First-principles data

## Mg2ScSbO6 (R3)
r²SCAN results
bulk modulus: 158 GPa

## Cl4 Cu2 Zn1 (I-42m)
r²SCAN results
modulus of rigidity: 10 GPa
Young's modulus: 26 GPa

## Mn5Ge (Cmmm)
r²SCAN results
modulus of rigidity: 50 GPa
Young's modulus: 123 GPa

## Zr2BS (P63/mmc)
r²SCAN results
ρ_calc: 5.65 g/cm^3
energy relative to competing phases: -51 meV per atom
cohesion energy: 6.50 eV atom⁻¹
electronic DOS g(EF): 0.39 per eV per atom

## Ba3 Nb2 O7 (I4/mmm)
r²SCAN results
formation energy from the elements: -3.08 eV atom⁻¹

## B4 Ho1 V1 (Pbam)
r²SCAN results
bulk modulus: 219 GPa

## Na2BaMg(PO4)2 (P-3)
r²SCAN results
net spin moment: 0.00 μB/atom

## Ca3 P1 Sb1 (Pm-3m), (100)-oriented surface
r2SCAN+rVV10 results
remark: perhaps lowered by a distortion
surface energy σ: 0.63 J/m2

## Mn3 Na2 O7 (P-1), (1-10)-oriented surface
r2SCAN+U results
surface energy σ: 0.62 J/m2

## silicon tetrafluoride (I-43m)
r²SCAN results
ρ_calc: 2.23 g/cm^3
energy relative to competing phases: -3342 meV per atom
cohesion energy: 5.02 eV atom⁻¹
lab value: density 2.12 g/cm³ (cubic)

## Fe3 Li1 Ni12 (Im-3m)
r²SCAN results
maximum on-site magnetic moment: 3.13 μB
μ0M: 1.16 T
absolute DOS spin polarization at EF: 36 %
energy advantage of parallel spin alignment over the best alternative arrangement: 78 meV per magnetic atom

## MgSn2O5 (Cmcm)
HSE06 results
calculated VBM–CBM gap: 3.67 eV

## B1 Co1 Fe1 (Fmmm), (021)-oriented surface
r²SCAN results
work function: 4.58 eV

## Na1 O6 Sb1 Te1 (P-31c)
the RPA on the volume (on PBEsol's orbitals) results
RPA equilibrium volume: 13.37 A^3/atom

## K2LiMnH6 (P-3m1)
r²SCAN results
bulk modulus: 18 GPa

## In2 O6 Sn1 Zn1 (R3)
HSE06 results
calculated VBM–CBM gap: 2.97 eV

## Sr2Ru3O8 (C2/m)
r2SCAN+U results
modulus of rigidity: 29 GPa
Young's modulus: 80 GPa

## Bi2 Eu1 O1 Ti2 (P4/mmm)
r²SCAN results
net spin moment: 0.00 μB/atom

## Co1 Ge2 Hf1 (Pbam)
r²SCAN results
modulus of rigidity: 89 GPa
Young's modulus: 222 GPa

## Al1 Be4 Pt1 (F-43m)
the RPA on formation and cohesion (on r2SCAN's orbitals) results
cohesive energy in the random-phase approximation: 4.04 eV atom⁻¹
random-phase-approximation (RPA) formation energy: -0.444 eV atom⁻¹

## Al1 Ga2 Mn3 (Cmmm), (151)-oriented surface
r²SCAN results
work function: 4.43 eV

## icosahedral boron arsenide (B6As)
AFQMC on the volume (with the RPA's size correction and r2SCAN's curve) results
auxiliary-field QMC bulk modulus B: 195.4 GPa
AFQMC equilibrium volume: 9.21 A^3/atom
lab value: bulk modulus 150 GPa (powder, 300 K, synchrotron X-ray diffraction in a diamond anvil cell)

## Mg3 Se2 Te1 (Cc)
r2SCAN+rVV10 results
ρ_calc: 3.51 g/cm^3
energy relative to competing phases: 27 meV per atom
cohesion energy: 3.52 eV atom⁻¹

## Cu2 F12 Ra2 V1 (P-1)
derived from the RPA on the spins' coupling (on r2SCAN+U's orbitals) results
remark: too small to rank the orders
EFM − E_AFM for the lowest antiparallel configuration (RPA): 3 meV per magnetic atom

## In1 Rh2 Si1 (Pnma), (110)-oriented surface
r²SCAN results
work function: 4.62 eV

## half-Heusler VRuSb, (100)-oriented surface
r²SCAN results
surface energy σ: 1.94 J/m2

## Ag1 Al1 Se1 Te1 (Cc)
r²SCAN results
formation energy from the elements: -0.58 eV atom⁻¹

## CdVO3 (Pnma)
r2SCAN+U results
modulus of rigidity: 34 GPa
Young's modulus: 92 GPa

## HgCo2S4 (Fd-3m), compare: mixture
RPBE results
RPBE band gap: 0.37 eV

## Mg1 P2 Sn1 (I-42d)
AFQMC on cohesion (with the RPA's size correction) results
E_coh (AFQMC): 3.429 eV atom⁻¹
relative correlation contribution to the cohesive energy: 47 %

## Mg5CdO6 (C2/m)
AFQMC on cohesion (with the RPA's size correction) results
E_coh (AFQMC): 4.807 eV atom⁻¹
relative correlation contribution to the cohesive energy: 33 %

## Cu1 F6 Ta1 (P42/mcm), (102)-oriented surface
r2SCAN+rVV10 results
ionization energy: 5.53 eV